DFT results

GGA-PBEsol run on Fe4O5 (space group Cmcm) finished: density of states within about 0.4 eV of the Fermi energy = 0.777 states/eV per atom, spin polarization ratio near the Fermi energy = -67.25 %, maximum site-projected spin moment = 3.714 μ_B
MACE-MPA-0 (machine-learned potential) run on Fe₆GaSi (space group P4/mmm), under 10 GPa pressure finished: volume per atom = 11.1 Å³/atom
GGA-PBE run on ScInN2 (space group P4/nmm) finished: hole conductivity effective mass (directional harmonic mean) = 0.512 m₀, Hill shear modulus = 112.2 GPa, VRH Young's modulus = 277.8 GPa, C11 = 347.9 GPa, C12 = 63.37 GPa
GGA-PBEsol run on ordered Ga₀.₅Al₀.₂₅In₀.₂₅As₀.₇₅Sb₀.₂₅ (space group Pmm2), (010) in-plane biaxial strain of -3% finished: volume per atom = 24.4 Å³/atom
GGA-PBEsol run on ordered Hg₀.₅Cd₀.₅Se₀.₅Te₀.₅ (space group Pm) finished: energy relative to the ordered Pmm2 structure = -1.107 meV/atom
GGA-PBE run on ordered Mg₀.₇₅Zn₀.₂₅O (space group Cmmm), uniaxial [100] strain of +1.5% finished: strain energy per atom = 1.542 meV/atom, σ (uniaxial, tension positive) = 3.540 GPa
DFT-LDA run on ordered Hf₀.₅Zr₀.₅Si (space group P2₁/m), (001) in-plane biaxial strain of +1% finished: density of states within about 0.2 eV of the Fermi energy = 0.247 states/eV per atom
GGA-PBE run on MgZr₂O₅ (space group Cmcm) finished: density = 4.330 g/cc, average nearest-neighbor distance = 2.036 Å, lattice constant a = 3.998 Å, cell parameter along the b axis = 10.43 Å, cell parameter along the c axis = 10.54 Å, Zr-site bond length averaged over the 6 nearest neighbours = 2.119 Å
r²SCAN run on ordered Ga₀.₂Al₀.₈P₀.₈As₀.₂ (space group R3m), under 2 GPa pressure (remark: without LO-TO splitting) finished: ω_max(Γ) = 488 cm⁻¹
r²SCAN+D3(BJ) run on VReSTe3 (space group P3m1), at 2 GPa finished: volume per atom = 21.6 Å³/atom
GGA-PBE run on InAlP2 (space group P-4m2), -1% uniaxial strain along [110] finished: strain energy per atom = 0.543 meV/atom, σ (uniaxial, tension positive) = -0.685 GPa
DFT-LDA run on rock-salt scandium monoarsenide, ε_biax = +2% in the (001) plane, all other strains zero finished: lowest optical phonon frequency at Γ (imaginary shown as negative) = 229.1 cm⁻¹
PW91 run on HfSi (hafnium monosilicide) (space group Cmmm), in the TiSi lattice finished: density of states within about 0.2 eV of the Fermi energy = 0.315 states/eV per atom, mean Fermi velocity ⟨v_F⟩ = 7.001 10⁵ m/s
revPBE run on NiCr2O4 (space group Imma) finished: magnetic moment per atom = 0.01 μB/atom [experiment: NiCr2O4 (phase not stated): saturation moment per atom = 0.043 μB (4.2 K, at 7400 Oe, saturation magnetisation)]
GGA-PBE run on HoNiSi (space group Pnma) finished: lattice constant a = 6.827 Å, cell parameter along the b axis = 4.149 Å, cell parameter along the c axis = 7.118 Å
AM05 run on Pb₂ZnSTe₂ (space group P3m1) finished: calculated min. direct gap = 0.954 eV
GGA-PBEsol run on W₃Ag (space group Cmmm) finished: density = 17.20 g/cc, average nearest-neighbor distance = 2.710 Å, lattice constant a = 3.184 Å, cell parameter along the b axis = 4.387 Å, cell parameter along the c axis = 9.116 Å, Ag-site bond length averaged over the 8 nearest neighbours = 2.776 Å
CHGNet 0.3.0 (machine-learned potential) run on β-elemental tin, (001) in-plane biaxial strain of -1.5% finished: volume per atom = 29.9 Å³/atom [experiment: unstrained Sn (I41/amd): volume = 27.06 Å³/atom (298 K, diffraction)]
r²SCAN+rVV10 run on fcc aluminium, initialized in the I4/mmm phase finished: density of states within about 0.2 eV of the Fermi energy = 0.345 states/eV per atom, mean Fermi velocity ⟨v_F⟩ = 15.35 10⁵ m/s, Hill shear modulus = 46.62 GPa, VRH Young's modulus = 120.0 GPa, C11 = 147.7 GPa, C12 = 67.40 GPa [experiment: shear modulus = 26.1 GPa (fcc, polycrystal), Young's modulus = 70 GPa (bulk), C11 = 108.2 GPa (single crystal, 293 K, isothermal), C12 = 60.7 GPa (fcc, single crystal)]
r²SCAN run on Rb₂AgSbCl₆ (space group Fm-3m) finished: volume per atom = 29.9 Å³/atom
GGA-PBE run on Zr₂As₃NS₁₂ (space group Pm) finished: heat of formation = -0.32 eV/atom
MS2 run on LaScO₃ (lanthanum scandium oxide) (space group R-3c) finished: volume per atom = 13.3 Å³/atom [experiment: LaScO3 (Pnma): volume = 13.31 Å³/atom (diffraction)]
PET-OMat-S (machine-learned potential) run on VSn3S8 (space group R-3m) finished: bulk modulus B_0 = 37 GPa
PET-MAD-S 1.6 (machine-learned potential) run on GaZnAlO₄ (space group R3m), in the ScZnAlO₄ lattice (remark: without LO-TO splitting) finished: ω_max(Γ) = 622 cm⁻¹